Calculated properties

At the HSE06@PBE level, Ca3GeS (space group Imma) (ε_[010] = -4.5%, uniaxial) shows a calculated minimum direct energy gap of 1.103 eV.
At the GGA-PBEsol level, TiHfSi2O8 (space group I-4m2) (at the lattice parameters of HfSnSi2O8) shows a calculated minimum direct energy gap of 2.536 eV.
At the B3PW91 level, HgZnTe2 (space group P3m1) shows a calculated minimum direct energy gap of 1.000 eV.
At the GGA-PBEsol level, SnSi4 (space group Cm) ((001)-plane biaxial strain: +1.2%) (remark: doubtful: the gap is so narrow that the bands may be crossed or inverted) shows a calculated minimum direct energy gap of 0.135 eV.
According to HSE06@PBE, ZrHf3S8 (space group C2/m) has a calculated minimum direct energy gap of 1.776 eV.
At the GGA-PBE level, HfY2GeO7 (space group Cm) shows a calculated minimum direct energy gap of 4.445 eV.
According to PBE+D3(BJ), Ga4TeSe2S (space group P3m1) (ε_[11-20] = +0.5%, uniaxial) has a calculated minimum direct energy gap of 0.338 eV.
At the GGA-PBE level, defect chalcopyrite In2HgSe4 shows a calculated minimum direct energy gap of 0.650 eV. In experiments on it, the band gap is 1.58 eV (experimental column of Table 2).